Computed values

Zn4CdS3Te2 (Imm2, no. 44) was studied in GGA-PBEsol, where its electron effective mass m* equals 0.11 m_e.

Within GGA-PBEsol, iridium incorporated on the manganese sublattice in Heusler Co2MnGe (25% Ir) is found to have a unit-cell edge length a of 5.702 Å, a mean distance between the dopant and its 8 nearest neighbours of 2.495 Å and a change in average atomic volume of 2.620 %.

Within DD-RSH-CAM, bismuth incorporated on the zirconium sublattice in TiZr2Pb3O9 (Cm, no. 8) (1 in 6) (remark: doubtful) is found to have a calculated largest gap near E_F of 2.042 eV.

Within r²SCAN, the (001) surface of Hf4S (P2/c) (11.4 Å film) is found to have a surface energy γ of 2.2 J/m².

Within GGA-PBEsol, Cu2Au4Ba3 (C2/m, no. 12) is found to have a DOS within ~0.4 eV of E_F of 0.412 states/eV per atom.

A (1 0 1)-oriented surface of Ga2Ca3O6 (I4/mmm, no. 139) (11.1 Å film) was studied in r²SCAN, where its surface energy γ equals 0.9 J/m².

Within evGW@r²SCAN, Ga2SiO5 (Cmcm, no. 63) is found to have a calculated band gap E_g of 6.4 eV.

Nb2AlSb3 (P-4m2) was studied in SG4, where its DOS within ~0.4 eV of E_F equals 0.279 states/eV per atom.

SnPd2Mn (Fm-3m, no. 225) was studied in r²SCAN, where its DOS within ~0.2 eV of E_F equals 0.377 states/eV per atom, its Fermi-surface average of v_F equals 8.399 10⁵ m/s, its spin polarisation near the Fermi level equals -9.76 % and its maximum spin magnetic moment on a single atom equals 4.293 Bohr magnetons. In the lab, SnPd2Mn (Fm-3m) shows an ordered moment of 4.23 μB (for Mn, magnetic and neutron diffraction study).

Within HSE06+D3, a nanosheet of SiSSe (P2_1/c, no. 14) (1 layer) is found to have a calculated direct gap E_g,dir of 4.104 eV.

Within SevenNet-0 (machine-learned potential), Al3Gd2LaF18 (Immm, no. 71) is found to have a V/N of 17 Å3/atom.

Within HSE, the (100) surface of Zn4STe3 (I-42m) (14.7 Å film) is found to have a calculated direct gap E_g,dir of 1.724 eV.